Simulation summary

Sn3C [P3m1] by DFT (PBEsol) -> formation energy 0.53 eV/atom
Hf3Mg2Ba3Sb10 [Amm2] by DFT (PBE) -> formation energy -0.38 eV/atom
Ga2AlAs2Sb [Cm] by DFT (PBE) -> formation energy -0.30 eV/atom
Zr2CaBaO6 [P4/mmm] by DFT (PBEsol) -> formation energy -3.31 eV/atom
BiTeI [P21/c] by PET-OMAD-S (machine-learned potential) (remark: doubtful: it includes the strain energy of another functional's geometry) -> formation energy -0.37 eV/atom; vs measured: BiTeI (P3m1): formation enthalpy = -82.58 kJ/mol (298 K, EMF data of Aliev and Babanly 2008)
AlGa4NAs4 [I-4m2] by DFT (PBEsol) -> formation energy -0.22 eV/atom
SnCuAg2 [P3m1] by DFT-LDA (remark: doubtful: it includes the strain energy of another functional's geometry) -> formation energy 0.20 eV/atom
Ti2HfO6 [P-3m1] by MACE-MPA-0 (machine-learned potential) -> formation energy -3.17 eV/atom
CuInF2Cl2 [P4mm] by PBE+D3(BJ) -> formation energy -1.28 eV/atom
NbTaK2S6 [Fm-3m] by DFT (PBE) -> formation energy -0.97 eV/atom
K2MgF2Cl2 [I4/mmm] by DFT (PBEsol) -> formation energy -2.46 eV/atom
CuPt-ordered In2AsSb [R3m] by SevenNet-l3i5 (machine-learned potential) -> formation energy -0.16 eV/atom